Simulation summary

orthorhombic Hf3ZrO8 in #25, uniaxial [010] strain of +3%; HSE06@PBE; calculated energy gap: 6.21 eV
brownmillerite Sr2In2O5 in Ima2, +1.6% uniaxial strain along [100]; HSE06@PBE; calculated energy gap: 2.23 eV
rock-salt zinc oxide in #225, +1% biaxial strain parallel to (001), zero out-of-plane strain; HSE06; calculated energy gap: 2.57 eV [experiment: unstrained ZnO (phase not stated): band gap 3.4 eV (Zn-excess phosphor)]
α-cesium chloride, (001) biaxial strain, ε = -1.5%; GW (G₀W₀@LDA); calculated energy gap: 7.82 eV [experiment: unstrained CsCl (Pm-3m): band gap 8.3 eV]
orthorhombic GeZr3O8 in #47, same cell size and shape as HfZr3O8; r2SCAN; calculated energy gap: 1.46 eV
trigonal In5AlN6 in #157; PBE0@PBE; calculated energy gap: 1.97 eV
tetragonal IrNiCuAl in #99; SCAN; calculated energy gap: 0.00 eV
trigonal CdHgSe2 in #156, (0001) biaxial strain, ε = +1%; r2SCAN (remark: doubtful: the gap is so narrow that the bands may be crossed or inverted); calculated energy gap: 0.07 eV
α-quartz germanium dioxide; HSE06@PBE; calculated energy gap: 5.05 eV [experiment: band gap 6.6 eV (hexagonal, quartz type)]
triclinic Mo6PbSe4S4 in #2, +1% biaxial strain parallel to (001), zero out-of-plane strain; GFN1-xTB (tight binding); calculated energy gap: 0.00 eV
tetragonal CsBiO2 in #99; HSE06@PBE; calculated energy gap: 1.94 eV
SnS2, sheet; HSE06; calculated energy gap: 2.37 eV
trigonal Pb2HgSe3 in #164, external pressure of 1.5 GPa; LDA; calculated energy gap: 0.00 eV
MgZnO2 in Cm, +4.5% uniaxial strain along [010]; BLYP; calculated energy gap: 1.97 eV [experiment: MgZnO2 (alloy, P63mc): band gap 4.5 eV (film)]
SnSi2 in I4/mmm; SCAN; calculated energy gap: 0.00 eV
cubic Mn3Ga in #221; AM05; calculated energy gap: 0.00 eV [experiment: Mn3Ga (tetragonal DO22, I4/mmm): band gap 0 eV (a metal, no gap)]
ZrTi2N3 in Immm, -0.5% biaxial strain in the (001) plane; PBEsol; calculated energy gap: 0.00 eV
trigonal CuZn2Te3 in #156, external pressure of 2 GPa; PW91; calculated energy gap: 0.00 eV
stannite-type CuZn2InSe4; LDA; calculated energy gap: 0.23 eV
tetragonal Mg4NSbI2 in #119; PBEsol; calculated energy gap: 0.00 eV
orthorhombic Mn2PtNi5 in #47, same cell size and shape as Mn2CoNi5; PBEsol; calculated energy gap: 0.00 eV
rhombohedral KCu4As2 in #166, (0001) biaxial strain, ε = +3%; r2SCAN; calculated energy gap: 0.00 eV
trigonal InGaAs2 in #156; r2SCAN (remark: doubtful: the gap is so narrow that the bands may be crossed or inverted); calculated energy gap: 0.07 eV [experiment: Ga0.5In0.5As (alloy, F-43m): band gap 0.72 eV (polycrystal, 300 K, direct, n = 5e16 to 2.5e18 cm-3, photoconductivity)]
rhombohedral ScBi2AlO6 in #146, (0001) biaxial strain, ε = +3%; PBEsol; calculated energy gap: 2.83 eV